When AuMnSb (No. 129) is calculated with PET-OMat-S (machine-learned potential), the heat of formation is 0.19 eV atom⁻¹.
When Al2BiO6Sc (No. 146) is calculated with PBEsol, the heat of formation is -2.71 eV atom⁻¹.
Experimentally, PdS2 (Pbca) has a formation enthalpy of -81 kJ/mol (298 K, thermochemical tables). We ran PET-MAD-S 1.6 (machine-learned potential) on PdS2 (P-3m1) (remark: doubtful: it includes the strain energy of another functional's geometry) and found that its heat of formation is -0.23 eV atom⁻¹.
We ran PBE on AlIn2N5Sc2 (No. 160) (remark: doubtful: it includes the strain energy of another functional's geometry) and found that its heat of formation is -0.84 eV atom⁻¹.
In the lab, Ag2S (acanthite, P21/c) shows a formation enthalpy of -32.6 kJ/mol (298.15 K). When Ag2S (Cmcm) (started as P21/c) is calculated with r2SCAN, the heat of formation is -0.13 eV atom⁻¹.
We ran PBE+D3(BJ) on ordered MoS1.5Se0.5 (No. 8) and found that its heat of formation is -0.93 eV atom⁻¹.
We ran r2SCAN on ordered Si0.625Ge0.375 (No. 215) and found that its heat of formation is 0.01 eV atom⁻¹.
Measurements on AlN (hexagonal, P63mc) find a formation enthalpy of -318 kJ/mol, or -1.648 eV/atom (298 K). When zinc-blende AlN is calculated with PET-OMat-S (machine-learned potential), the heat of formation is -1.45 eV atom⁻¹.
We ran PBE on Ge2O8PbSi (No. 143) and found that its heat of formation is -1.59 eV atom⁻¹.
We ran PBEsol on Cd2S3Se2Zn3 (No. 160) and found that its heat of formation is -0.66 eV atom⁻¹.
When HfO6Sr2Ti (No. 123) is calculated with WC (remark: doubtful: it includes the strain energy of another functional's geometry), the heat of formation is -3.48 eV atom⁻¹.
When C2SiTa3 (No. 194) is calculated with PBEsol, the heat of formation is -0.62 eV atom⁻¹.
We ran PBEsol on As4O4SeTe (No. 12) (remark: doubtful: it includes the strain energy of another functional's geometry) and found that its heat of formation is -0.53 eV atom⁻¹.
We ran TPSS on Cu5HgO6Sb (No. 163) (remark: doubtful: it includes the strain energy of another functional's geometry) and found that its heat of formation is -0.58 eV atom⁻¹.
When ordered Ta0.25Nb0.75O2 (No. 65) is calculated with PBE, the heat of formation is -2.57 eV atom⁻¹.
We ran r2SCAN on AsCu4GaO8 (No. 119) and found that its heat of formation is -1.08 eV atom⁻¹.
We ran LDA on FeMnNi3Pd3 (No. 47) (remark: doubtful: it includes the strain energy of another functional's geometry) and found that its heat of formation is 0.01 eV atom⁻¹.
When Cd2O4Si (No. 139) is calculated with LDA, the heat of formation is -1.80 eV atom⁻¹.
We ran PBE+U on CoO6Pb3Rh (No. 15) and found that its heat of formation is -1.30 eV atom⁻¹.
When MoSe4Sn (No. 10) is calculated with LDA (remark: doubtful: it includes the strain energy of another functional's geometry), the heat of formation is -0.32 eV atom⁻¹.
We ran PBE on AlMnZr2 (No. 225) and found that its heat of formation is -0.19 eV atom⁻¹.
We ran PBE+D3(BJ) on NbSe2 (No. 194) and found that its heat of formation is -0.86 eV atom⁻¹.
We ran SevenNet-0 (machine-learned potential) on PdPtAsI (P3m1) and found that its heat of formation is -0.21 eV atom⁻¹.
When Mg2HfTiO6 (Fm-3m) is calculated with PBEsol, the heat of formation is -2.59 eV atom⁻¹.
We ran PBE on a 2D slab of S2Se2TaW (remark: doubtful: it includes the strain energy of another functional's geometry) and found that its heat of formation is -0.79 eV atom⁻¹.
In the lab, Na3O4V (phase not stated) shows a formation enthalpy of -1756 kJ/mol, or -2.275 eV/atom (298 K). We ran r2SCAN+D3(BJ)-ATM on Na3O4V (No. 121) (remark: doubtful: it includes the strain energy of another functional's geometry) and found that its heat of formation is -2.34 eV atom⁻¹.
We ran PET-OMat-S (machine-learned potential) on InAuSb2 (P3m1) and found that its heat of formation is 0.03 eV atom⁻¹.
We ran PBE on a 2D slab of SbScSeTe2 and found that its heat of formation is -0.73 eV atom⁻¹.
When cubic perovskite O3RuSr is calculated with WC (remark: doubtful: it includes the strain energy of another functional's geometry), the heat of formation is -1.85 eV atom⁻¹.
When Ba2SbTaO6 (P4/mmm) is calculated with r2SCAN (remark: doubtful: it includes the strain energy of another functional's geometry), the heat of formation is -2.68 eV atom⁻¹.
We ran PBE on Al8LuMn4 (No. 139) and found that its heat of formation is -0.34 eV atom⁻¹.
We ran LDA on HfO9Sr3Ti2 (No. 123) (remark: doubtful: it includes the strain energy of another functional's geometry) and found that its heat of formation is -3.54 eV atom⁻¹.